Computed values

When Ag$_4$BaBi$_4$Sr$_3$ [P2/m] is calculated with r2SCAN+rVV10, the volume is 30.4 Å³ per atom.

We ran r2SCAN on MoN$_3$Na$_3$ [Cmc2$_1$] and found that its volume is 15.3 Å³ per atom.

When Zn3SnSe5 [C2221] is calculated with r2SCAN+rVV10, the formation energy is -0.68 eV per atom.

We ran r2SCAN on GeMnY [P4/nmm] and found that its largest atomic moment is 3.78 μB, its magnetisation is 0.00 T, its size of the spin polarisation at Fermi level is 0.00 % and its lead of parallel spins over the best other order is -114.7 meV per magnetic atom.

When B$_4$BiN$_4$ [R-3m] is calculated with vdW-DF3-opt2, the volume is 14.1 Å³ per atom.

When corundum-type Ti2O3 [R-3c] is calculated with r2SCAN, the volume is 10.3 Å³ per atom. Experimentally, Ti2O3 (R-3c) has a volume of 10.53 Å³/atom (diffraction).

We ran r2SCAN on Hf$_2$N$_4$Ti [C2/m] and found that its density is 9.85 g/cm³, its energy above competing phases is 53 meV/atom and its states at Fermi level is 0.02 per eV per atom.

When Co3MnSe4 [I-42m] is calculated with r2SCAN+rVV10, the formation energy is -0.42 eV per atom.

We ran r2SCAN+rVV10 on AlP$_2$Sc [P3m1] and found that its volume is 19.6 Å³ per atom.

When Cr$_2$O$_7$Tm$_2$ [Cm] is calculated with r2SCAN+U, the volume is 13.7 Å³ per atom.

We ran diffusion Monte Carlo on cohesion (with LDA's fixed nodes) on Be$_5$CN$_2$ [R-3m] and found that its cohesive energy by diffusion Monte Carlo is 4.99 eV per atom.

When Al$_5$Be$_4$O$_{16}$V$_3$ [Pmn2$_1$] is calculated with r2SCAN+U (remark: the magnetic order is undecided), the largest atomic moment is 1.56 μB, the magnetisation is 0.10 T and the lead of parallel spins over the best other order is -1 meV per magnetic atom.

We ran r2SCAN on Ni$_3$Pd$_{13}$Te$_2$ [P321] (remark: the magnetic order is undecided) and found that its largest atomic moment is 1.14 μB, its magnetisation is 0.18 T, its size of the spin polarisation at Fermi level is 26 % and its lead of parallel spins over the best other order is 0.0 meV per magnetic atom.

We ran r2SCAN on CaTa2Ni4 [P4/mmm] and found that its calculated band gap is 0.00 eV.

We ran r2SCAN on AuFePd$_2$ [P4/mmm] and found that its bulk modulus is 177 GPa.

When CMnTa$_2$ [P6$_3$/mmc] (double counting: fixed, bands: r2scan, kelvin: 600) is calculated with r2SCAN+DMFT at 600 K with a fixed double counting, the magnetic ions' share of the states at the poorer edge of the gap by DMFT, taken as 0 if there is no gap or a wide band sets it is 0.00 %.

We ran r2SCAN+U on Mn$_5$O$_{12}$Si [Cmmm] and found that its energy above competing phases is 28 meV/atom.

When Mg$_4$O$_5$V [I4/m] (start: HSE06) is calculated with G0W0 from HSE06, the band gap by G0W0 from HSE06 is 4.31 eV, the least direct gap within one spin by G0W0 from HSE06 is 4.31 eV, the splitting of the conduction edge between the spins by G0W0 from HSE06 is 0.00 eV and the splitting of the valence edge between the spins by G0W0 from HSE06 is 0.00 eV.

When ClI$_2$Sb [P1] is calculated with r2SCAN+rVV10, the formation energy is -0.57 eV per atom.

When In3C5F5 [P1] is calculated with r2SCAN+rVV10, the net magnetic moment is 0.00 μB per atom.

We ran r2SCAN on ZnGeC [P-3] and found that its volume is 16.3 Å³ per atom.

When a (001)-oriented surface of FePdSi [Pnma] is calculated with r2SCAN, the surface energy is 1.66 J/m².

We ran r2SCAN on the (101) surface of NbSi [Cmcm] and found that its surface energy is 1.44 J/m².

We ran r2SCAN on GaO$_2$Sn [R-3m] and found that its formation energy is -1.52 eV per atom.

We ran r2SCAN+U on Cr(BF4)F2 [P2/c] and found that its largest atomic moment is 2.41 μB, its magnetisation is 0.00 T and its lead of parallel spins over the best other order is -43 meV per magnetic atom.

When NNiSr [Pnma] is calculated with r2SCAN, the shear modulus is 37 GPa and the Young's modulus is 96 GPa.

We ran r2SCAN+rVV10 on AuSbTe$_3$ [P-1] and found that its formation energy is -0.08 eV per atom.

When IrSe2 [Pnnm] is calculated with r2SCAN+rVV10, the volume is 19.4 Å³ per atom. Experimentally, IrSe2 (Pnma) has a volume of 19.35 Å³/atom (diffraction).

When SbSeTe [C2/m] is calculated with HSE06, the calculated band gap is 0.00 eV.

We ran HSE06 on Cl$_2$FO$_7$Te$_2$Y$_7$ [R3m] and found that its calculated least direct gap is 1.52 eV and its calculated band gap with spin-orbit coupling is 1.18 eV.

We ran r2SCAN on Li$_5$O$_4$Ru [C2/m] and found that its formation energy is -1.81 eV per atom.

We ran r2SCAN+U on SrV2O5 [C2/c] (remark: the magnetic order is undecided) and found that its largest atomic moment is 1.42 μB, its magnetisation is 0.21 T and its lead of parallel spins over the best other order is 0.0 meV per magnetic atom.